DFT results

ZrAg2Au in I4/mmm by hybrid DFT (HSE06) -> calculated VBM–CBM gap 0.00 eV
ordered Sn0.6Si0.4 in Imm2, +1% uniaxial strain along [010], other dimensions held by DFT (LDA) -> calculated VBM–CBM gap 0.00 eV
zinc silicon nitride in R3m, +2.25% shear strain between [1-100] and [0001] by MS2 -> calculated VBM–CBM gap 0.86 eV
Ca2PdAu in Amm2 by hybrid DFT (HSE06) -> calculated VBM–CBM gap 0.00 eV
ordered Zn0.75Cd0.25Sn2 in Pm-3m by HISS -> calculated VBM–CBM gap 0.00 eV
Ca2PdCuP2 in P-6m2 by rVV10 -> calculated VBM–CBM gap 0.00 eV
AlPd2Ga in Cmcm by hybrid DFT (HSE06) -> calculated VBM–CBM gap 0.00 eV
MgZn3Te4 in P-43m by HISS+SOC -> calculated VBM–CBM gap 2.36 eV [measured: MgZn3Te4 (alloy, F-43m): band gap = 2.4 eV (UV-vis-NIR transmittance)]
γ-gallium selenide in R3m by DD-PBE0 -> calculated VBM–CBM gap 1.70 eV [measured: band gap = 2.0 eV]
Ag2CdSnS4 in I-42m by sX-LDA -> calculated VBM–CBM gap 1.12 eV
Ti4SiC2Sb in P-6m2 by hybrid DFT (HSE06) -> calculated VBM–CBM gap 0.00 eV
Mg2CdHgSSe3 in Amm2 by hybrid DFT (HSE06) -> calculated VBM–CBM gap 1.84 eV